First-principles data

## AlAsSeZn [Pmn21, No. 31]
r²SCAN+rVV10 results
κph,a (300 K, r2SCAN BTE): 16.84 W m-1 K-1
lattice thermal cond. κ_latt ∥ b (T = 300 K, r2SCAN, Boltzmann eq.): 15.18 W m-1 K-1
lattice thermal conductivity along the c axis at 300 K (BTE, r2SCAN): 15.34 W m-1 K-1
phonon mean free path at 50% cumulative lattice thermal conductivity at 300 K (BTE, r2SCAN): 159.6 nm
isotopically pure average lattice thermal conductivity at 300 K (r2SCAN, BTE): 16.39 W m-1 K-1
proportion of heat-carrying phonon scattering due to four-phonon interactions in an r2SCAN BTE calculation at 300 K: 11.5 %

## AsOsS [Pbca, No. 61]
r²SCAN+rVV10 results
κph,a (300 K, r2SCAN BTE): 29.53 W m-1 K-1
lattice thermal cond. κ_latt ∥ b (T = 300 K, r2SCAN, Boltzmann eq.): 31.93 W m-1 K-1
lattice thermal conductivity along the c axis at 300 K (BTE, r2SCAN): 27.82 W m-1 K-1
phonon mean free path at 50% cumulative lattice thermal conductivity at 300 K (BTE, r2SCAN): 154.6 nm
isotopically pure average lattice thermal conductivity at 300 K (r2SCAN, BTE): 30.40 W m-1 K-1
proportion of heat-carrying phonon scattering due to four-phonon interactions in an r2SCAN BTE calculation at 300 K: 1.2 %

## BiTeBr [P3m1]
r²SCAN+rVV10 results
κph,a (300 K, r2SCAN BTE): 3.02 W m-1 K-1
lattice thermal cond. κ_latt ∥ b (T = 300 K, r2SCAN, Boltzmann eq.): 3.02 W m-1 K-1
lattice thermal conductivity along the c axis at 300 K (BTE, r2SCAN): 0.80 W m-1 K-1
phonon mean free path at 50% cumulative lattice thermal conductivity at 300 K (BTE, r2SCAN): 19.9 nm
isotopically pure average lattice thermal conductivity at 300 K (r2SCAN, BTE): 2.29 W m-1 K-1
proportion of heat-carrying phonon scattering due to four-phonon interactions in an r2SCAN BTE calculation at 300 K: 11.0 %
experiment: thermal conductivity 1.3 W/(m K) (295 K, less the electrons' part, experimental lattice part)

## ordered RbGa0.5Al0.5Sn2 [P21, No. 4]
r²SCAN results
κph,a (300 K, r2SCAN BTE): 1.00 W m-1 K-1
lattice thermal cond. κ_latt ∥ b (T = 300 K, r2SCAN, Boltzmann eq.): 0.71 W m-1 K-1
lattice thermal conductivity along the c axis at 300 K (BTE, r2SCAN): 0.97 W m-1 K-1
phonon mean free path at 50% cumulative lattice thermal conductivity at 300 K (BTE, r2SCAN): 23.1 nm
isotopically pure average lattice thermal conductivity at 300 K (r2SCAN, BTE): 0.90 W m-1 K-1
proportion of heat-carrying phonon scattering due to four-phonon interactions in an r2SCAN BTE calculation at 300 K: 10.0 %

## AgO2Y [P21/c, No. 14]
r²SCAN results
κph,a (300 K, r2SCAN BTE): 3.13 W m-1 K-1
lattice thermal cond. κ_latt ∥ b (T = 300 K, r2SCAN, Boltzmann eq.): 4.28 W m-1 K-1
lattice thermal conductivity along the c axis at 300 K (BTE, r2SCAN): 2.92 W m-1 K-1
phonon mean free path at 50% cumulative lattice thermal conductivity at 300 K (BTE, r2SCAN): 25.6 nm
isotopically pure average lattice thermal conductivity at 300 K (r2SCAN, BTE): 3.75 W m-1 K-1
proportion of heat-carrying phonon scattering due to four-phonon interactions in an r2SCAN BTE calculation at 300 K: 11.5 %

## AuCuSiTe4Zn [I-4, No. 82]
r²SCAN+rVV10 results
κph,a (300 K, r2SCAN BTE): 1.10 W m-1 K-1
lattice thermal cond. κ_latt ∥ b (T = 300 K, r2SCAN, Boltzmann eq.): 1.10 W m-1 K-1
lattice thermal conductivity along the c axis at 300 K (BTE, r2SCAN): 0.81 W m-1 K-1
phonon mean free path at 50% cumulative lattice thermal conductivity at 300 K (BTE, r2SCAN): 10.3 nm
isotopically pure average lattice thermal conductivity at 300 K (r2SCAN, BTE): 1.02 W m-1 K-1
proportion of heat-carrying phonon scattering due to four-phonon interactions in an r2SCAN BTE calculation at 300 K: 21.8 %

## Au21Pt4Sb4Sc25Sn21 [R3m, No. 160]
r²SCAN+rVV10 results
κph,a (300 K, r2SCAN BTE): 7.69 W m-1 K-1
lattice thermal cond. κ_latt ∥ b (T = 300 K, r2SCAN, Boltzmann eq.): 7.69 W m-1 K-1
lattice thermal conductivity along the c axis at 300 K (BTE, r2SCAN): 8.83 W m-1 K-1
phonon mean free path at 50% cumulative lattice thermal conductivity at 300 K (BTE, r2SCAN): 187.8 nm
isotopically pure average lattice thermal conductivity at 300 K (r2SCAN, BTE): 8.10 W m-1 K-1
proportion of heat-carrying phonon scattering due to four-phonon interactions in an r2SCAN BTE calculation at 300 K: 3.6 %

## alpha-quartz germanium dioxide
r²SCAN results
κph,a (300 K, r2SCAN BTE): 4.91 W m-1 K-1
lattice thermal cond. κ_latt ∥ b (T = 300 K, r2SCAN, Boltzmann eq.): 4.91 W m-1 K-1
lattice thermal conductivity along the c axis at 300 K (BTE, r2SCAN): 10.60 W m-1 K-1
phonon mean free path at 50% cumulative lattice thermal conductivity at 300 K (BTE, r2SCAN): 32.5 nm
isotopically pure average lattice thermal conductivity at 300 K (r2SCAN, BTE): 6.90 W m-1 K-1
proportion of heat-carrying phonon scattering due to four-phonon interactions in an r2SCAN BTE calculation at 300 K: 26.0 %
experiment: GeO2 (P42/mnm): thermal conductivity 52.9 W/(m K) (film, 1100 nm, along c, 300 K, time-domain thermoreflectance)

## gamma-manganese selenide
r²SCAN results
remark: without scattering by spins
κph,a (300 K, r2SCAN BTE): 8.87 W m-1 K-1
lattice thermal cond. κ_latt ∥ b (T = 300 K, r2SCAN, Boltzmann eq.): 8.87 W m-1 K-1
lattice thermal conductivity along the c axis at 300 K (BTE, r2SCAN): 10.28 W m-1 K-1
isotopically pure average lattice thermal conductivity at 300 K (r2SCAN, BTE): 9.48 W m-1 K-1
lattice thermal conductivity along the most conductive direction at 300 K (BTE, r2SCAN): 10.28 W m-1 K-1

## silver metasilicate [P21/c, No. 14]
r²SCAN results
κph,a (300 K, r2SCAN BTE): 1.14 W m-1 K-1
lattice thermal cond. κ_latt ∥ b (T = 300 K, r2SCAN, Boltzmann eq.): 0.74 W m-1 K-1
lattice thermal conductivity along the c axis at 300 K (BTE, r2SCAN): 1.17 W m-1 K-1
phonon mean free path at 50% cumulative lattice thermal conductivity at 300 K (BTE, r2SCAN): 7.9 nm
isotopically pure average lattice thermal conductivity at 300 K (r2SCAN, BTE): 1.02 W m-1 K-1
proportion of heat-carrying phonon scattering due to four-phonon interactions in an r2SCAN BTE calculation at 300 K: 14.4 %

## ZnGaGeN3 [P21]
r²SCAN results
κph,a (300 K, r2SCAN BTE): 69.43 W m-1 K-1
lattice thermal cond. κ_latt ∥ b (T = 300 K, r2SCAN, Boltzmann eq.): 79.14 W m-1 K-1
lattice thermal conductivity along the c axis at 300 K (BTE, r2SCAN): 64.22 W m-1 K-1
phonon mean free path at 50% cumulative lattice thermal conductivity at 300 K (BTE, r2SCAN): 579.1 nm
isotopically pure average lattice thermal conductivity at 300 K (r2SCAN, BTE): 76.38 W m-1 K-1
proportion of heat-carrying phonon scattering due to four-phonon interactions in an r2SCAN BTE calculation at 300 K: 3.3 %

## LaRh3O6 [Cmmm]
r²SCAN results
remark: without scattering by electrons or spins; metallic, and in good metals electrons carry most of the heat; the lattice part leaves out scattering by electrons, so may be too high
κph,a (300 K, r2SCAN BTE): 16.48 W m-1 K-1
lattice thermal cond. κ_latt ∥ b (T = 300 K, r2SCAN, Boltzmann eq.): 17.88 W m-1 K-1
lattice thermal conductivity along the c axis at 300 K (BTE, r2SCAN): 20.78 W m-1 K-1
isotopically pure average lattice thermal conductivity at 300 K (r2SCAN, BTE): 18.39 W m-1 K-1
lattice thermal conductivity along the most conductive direction at 300 K (BTE, r2SCAN): 20.78 W m-1 K-1

## BaGa3LaO7 [Cmm2, No. 35]
r²SCAN results
κph,a (300 K, r2SCAN BTE): 1.97 W m-1 K-1
lattice thermal cond. κ_latt ∥ b (T = 300 K, r2SCAN, Boltzmann eq.): 1.68 W m-1 K-1
lattice thermal conductivity along the c axis at 300 K (BTE, r2SCAN): 1.82 W m-1 K-1
phonon mean free path at 50% cumulative lattice thermal conductivity at 300 K (BTE, r2SCAN): 17.6 nm
isotopically pure average lattice thermal conductivity at 300 K (r2SCAN, BTE): 1.83 W m-1 K-1
proportion of heat-carrying phonon scattering due to four-phonon interactions in an r2SCAN BTE calculation at 300 K: 17.9 %

## CeCmO4 [P21/m, No. 11]
r²SCAN results
remark: without scattering by electrons or spins
κph,a (300 K, r2SCAN BTE): 2.74 W m-1 K-1
lattice thermal cond. κ_latt ∥ b (T = 300 K, r2SCAN, Boltzmann eq.): 3.88 W m-1 K-1
lattice thermal conductivity along the c axis at 300 K (BTE, r2SCAN): 2.23 W m-1 K-1
isotopically pure average lattice thermal conductivity at 300 K (r2SCAN, BTE): 2.95 W m-1 K-1
lattice thermal conductivity along the most conductive direction at 300 K (BTE, r2SCAN): 3.88 W m-1 K-1

## Ho6IrO12 [R-3, No. 148]
r²SCAN results
remark: without scattering by spins
κph,a (300 K, r2SCAN BTE): 4.25 W m-1 K-1
lattice thermal cond. κ_latt ∥ b (T = 300 K, r2SCAN, Boltzmann eq.): 4.25 W m-1 K-1
lattice thermal conductivity along the c axis at 300 K (BTE, r2SCAN): 5.66 W m-1 K-1
isotopically pure average lattice thermal conductivity at 300 K (r2SCAN, BTE): 4.72 W m-1 K-1
lattice thermal conductivity along the most conductive direction at 300 K (BTE, r2SCAN): 5.66 W m-1 K-1

## Hg3Sb4Sr3 [P2/m, No. 10]
r²SCAN results
remark: without scattering by electrons; metallic, and in good metals electrons carry most of the heat; the lattice part leaves out scattering by electrons, so may be too high
κph,a (300 K, r2SCAN BTE): 0.32 W m-1 K-1
lattice thermal cond. κ_latt ∥ b (T = 300 K, r2SCAN, Boltzmann eq.): 0.62 W m-1 K-1
lattice thermal conductivity along the c axis at 300 K (BTE, r2SCAN): 0.34 W m-1 K-1
isotopically pure average lattice thermal conductivity at 300 K (r2SCAN, BTE): 0.43 W m-1 K-1
lattice thermal conductivity along the most conductive direction at 300 K (BTE, r2SCAN): 0.62 W m-1 K-1